DFT results

Na3NdBi in P4/nmm / BEEF-vdW / volume: 40 Å³ per atom
TlPb2Br5 in I4/mcm / r2SCAN+rVV10 / G: 13 GPa / Young's modulus E: 33 GPa
Sr2LaAgHf2Zr2O12 in P1, temperature: 300 / HSE06 / κL along the highest-κL direction (HSE06, 300 K): 2.27 W m⁻¹ K⁻¹ / Tr(κL)/3 of the isotope-pure crystal at room temperature from the phonon Boltzmann equation with HSE06: 2.08 W m⁻¹ K⁻¹ / relative contribution of four-phonon processes to the scattering of heat-carrying modes at room temperature, from the Boltzmann transport equation with HSE06: 13.4 % / κ-weighted median phonon MFP (HSE06, BTE, 300 K): 14.2 nm / a-axis lattice thermal conductivity at room temperature (BTE, HSE06): 1.99 W m⁻¹ K⁻¹ / lattice contribution to the thermal conductivity along b at room temperature (Boltzmann transport, HSE06 hybrid functional): 2.01 W m⁻¹ K⁻¹
ordered Ga0.25Al0.75Sb in P-43m / r2SCAN+rVV10 / density: 4.56 g/cc / energy above the convex hull of competing phases: 3 meV atom⁻¹ / atomisation energy per atom: 3.40 eV per atom
CuMg3O4 in I4/mmm / r2SCAN+U / largest atomic magnetic moment: 0.63 μ_B / Js: 0.00 T / E(lowest non-FM order) − E(FM): -122 meV per magnetic atom
HfNbC2 in I41/amd / r2SCAN / G: 210 GPa / Young's modulus E: 504 GPa
LaY3Rh3PtSbTe3 in R3m / r2SCAN+rVV10 / energy above the convex hull of competing phases: 40 meV atom⁻¹ / atomisation energy per atom: 5.52 eV per atom
BPH4 in Pmn21 / r2SCAN+rVV10 / volume: 10 Å³ per atom
AlHf3S6 in C2/m / r2SCAN+rVV10 / width of the spectral range with hyperbolic behavior: 0.00 eV / C* value in CIELAB colour space: 28 / CIELAB L*: 47 / colour coordinate a*: 22 / b*: -17 / lowest principal plasma energy: 2.53 eV
CdBe2Te3 in P42/mnm / r2SCAN+rVV10 / volume: 27 Å³ per atom
Zr7TiNb8O24N8 in P1 / HSE06 / static dielectric constant: 33
Be3WN4 in P-43m, temperature: 300 / r2SCAN / r2SCAN BTE lattice thermal conductivity along c at room temperature: 54.41 W m⁻¹ K⁻¹
MoO3 in P31c / HSE06 / static dielectric constant: 14 [experimental value: MoO3 (Pnma): static permittivity 17 (at 1 kHz)]
IrVO4 in C2/m / r2SCAN+U / enthalpy of formation: -1.7 eV per atom
Sn2SbSe in R-3m / r2SCAN / transport spin polarization (negative if minority spins dominate): 0.00 % / smallest principal value of the plasma frequency tensor: 5.98 eV / largest plasma energy ħω_p along any direction: 6.23 eV / product of bulk resistivity and electron mean free path: 11.0 10⁻¹⁶ Ω m² / best-axis ρλ product: 10.7 10⁻¹⁶ Ω m² / ρ0λ along the worst transport axis: 11.5 10⁻¹⁶ Ω m²
orthorhombic ReO2 / LDA / volume: 10 Å³ per atom [experimental value: volume 10.41 Å³/atom (diffraction)]
Mg2Pd3O8 in C2/m, wavelength: 193 / HSE06 / 193 nm refractive index calculated with the HSE06 hybrid functional: 1.47 / double refraction at 193 nm calculated from HSE06 hybrid-functional bands: 0.142
AcC2 in I4/mmm / r2SCAN / mean linear thermal expansion coefficient at room temperature within the full quasi-harmonic approximation (r2SCAN): 9.9 ppm/°C / fraction of the positive contribution to thermal expansion canceled by modes with negative Grüneisen parameters at room temperature (r2SCAN): 1 % / thermal pressure slope ΔPth/ΔT from 300 to 1000 K (r2SCAN): 2.60 MPa/K
Ba2SiO4 in I-43d / r2SCAN0 / total magnetic moment per atom: 0.0 Bohr magnetons per atom
Rb4LiSn8TeBr19 in P1 / HSEsol / total magnetic moment per atom: 0.0 Bohr magnetons per atom
Os2TiAl in P63/mmc, (10-13) slab / r2SCAN / specific surface energy: 2.1 J/m2
Ca2Te2O7 in Fd-3m / r2SCAN / density: 4.95 g/cc / energy above the convex hull of competing phases: 199 meV atom⁻¹ / atomisation energy per atom: 4.45 eV per atom / DOS(EF): 0.21 per eV per atom
CuZn10Mn13Te24 in C222 / r2SCAN+rVV10, at 300 K with vibrations / equilibrium volume at room temperature (r2SCAN + phonons): 29.58 Å³ per atom
VSiO4 in Cmcm / HSE06 / calculated Eg (direct): 3.59 eV